DFT results

Calculations on Zr2TiVS8 in P-3m1 (at p = 1 GPa) with HSE06+D3(BJ) yield a magnetic moment per atom of 0.1 μ_B/atom.
With r2SCAN meta-GGA, we obtain for L21 CeAu2In a magnetic moment per atom of 0.3 μ_B/atom.
With DFT-LDA, we obtain for Ni2SbPO8 in Imm2 a magnetic moment per atom of 0.2 μ_B/atom.
Calculations on Rb3ReH6 in Fm-3m with BLYP yield a magnetic moment per atom of 0.2 μ_B/atom.
With TM, we obtain for MnAl in Pm-3m (+0.75% [111] uniaxial strain) a magnetic moment per atom of 1.0 μ_B/atom.
Calculations on MgVF6 in C2/m (C2/m-ordered, unlike-pair fraction 100%) with HISS yield a magnetic moment per atom of 0.1 μ_B/atom.
With DFT (PBEsol), we obtain for Mn2Fe3Co5 in P4/mmm (at p = 6 GPa) a magnetic moment per atom of 0.7 μ_B/atom.
Calculations on C10H8Cl2CuI2N2 in P-1 with rVV10 yield a magnetic moment per atom of 0.0 μ_B/atom.
Calculations on CoPd2 in I4/mmm with r2SCAN+SOC yield a magnetic moment per atom of 0.9 μ_B/atom.
With r2SCAN meta-GGA, we obtain for MnPb4S2Te3 in I4mm a magnetic moment per atom of 0.5 μ_B/atom.
Calculations on IrCo3Ni in Imm2 ((010)-plane biaxial strain: +2%) with HSE06 hybrid DFT yield a magnetic moment per atom of 0.0 μ_B/atom.
With PBEsol+SOC, we obtain for LaCo in P63/mmc (+1% biaxial strain in the (0001) plane) (remark: doubtful) a magnetic moment per atom of 0.3 μ_B/atom.
Calculations on NpOSe in P4/nmm with DFT (PBEsol) yield a magnetic moment per atom of 1.0 μ_B/atom.
Calculations on Co2Al3 in I4/mmm (at p = 1.5 GPa) with PBEsol+SOC yield a magnetic moment per atom of 0.2 μ_B/atom.
Calculations on IrPtCo6Si4 in Pm ((001)-plane biaxial strain: +1%) with DFT (PBEsol) yield a magnetic moment per atom of 0.2 μ_B/atom.
Calculations on U3O8 in P-31m (+1.8% shear deformation between [1-100] and [11-20]) with HSE06 hybrid DFT yield a magnetic moment per atom of 0.2 μ_B/atom.
With AM05, we obtain for TiMnFePt in Pmmm (-2.4% [001] uniaxial strain) a magnetic moment per atom of 1.1 μ_B/atom.
With M06-SX, we obtain for TiBrI2 in Ama2 (+1% uniaxial strain along [010]) a magnetic moment per atom of 0.2 μ_B/atom.
Calculations on Y2Ir2Co in Immm with WC yield a magnetic moment per atom of 0.2 μ_B/atom.
Calculations on CrFe2Pd in Fm-3m with DFT (PBEsol) (remark: not the ground state; doubtful) yield a magnetic moment per atom of 0.8 μ_B/atom.
Calculations on CoNi5O8 in F-43m ((111)-plane biaxial strain: +2%) with r2SCAN meta-GGA (remark: doubtful: the cells may be in different spin or electronic states, so their differences needn't come from the stated change) yield a magnetic moment per atom of 0.7 μ_B/atom.
With HSE06 hybrid DFT, we obtain for PbMnWO6 in P312 (spins up-up-down-down) a magnetic moment per atom of 0.0 μ_B/atom.
With PBEsol+SOC, we obtain for Gd2C in R-3m (-2% [0001] uniaxial strain) a magnetic moment per atom of 5.1 μ_B/atom. When unstrained Gd2C (anti-CdCl2-type layered rhombohedral, R-3m) is measured, the saturation moment per atom is 5.2 μB (single crystal, 2 K, vibrating sample magnetometry).
Calculations on Co5Si in Cmmm with BEEF-vdW yield a magnetic moment per atom of 1.1 μ_B/atom.